[PBE] Ti4Mo2TcCu [#123]: volume per atom = 15.4 Å^3/atom
[r2SCAN] Na2Ti6O13 [C2/m]: volume per atom = 12.2 Å^3/atom; vs observed: volume = 12.20 Å³/atom (diffraction)
[HSE06] Rb2NaInO3 [Cmme]: volume per atom = 19.5 Å^3/atom
[r2SCAN+D4] TaTe4I [#2]: volume per atom = 33.3 Å^3/atom
[r2SCAN] LiTmCuF6 [#149]: volume per atom = 11.9 Å^3/atom
[r2SCAN+rVV10] RbLuO2 [R-3m]: volume per atom = 16.0 Å^3/atom; vs observed: volume = 15.98 Å³/atom (diffraction)
[r2SCAN] RbIn4Br5 [#123]: volume per atom = 32.1 Å^3/atom
[r2SCAN] La2CH2 [#164]: volume per atom = 17.7 Å^3/atom
[r2SCAN+rVV10] Ba2CdO2F2 [#139]: volume per atom = 18.3 Å^3/atom
[r2SCAN] Ba4GeTe2 [#63]: volume per atom = 45.6 Å^3/atom
[PBEsol] ThVB4 [Pbam]: volume per atom = 10.7 Å^3/atom
[r2SCAN] CaLaH4F [#160]: volume per atom = 12.2 Å^3/atom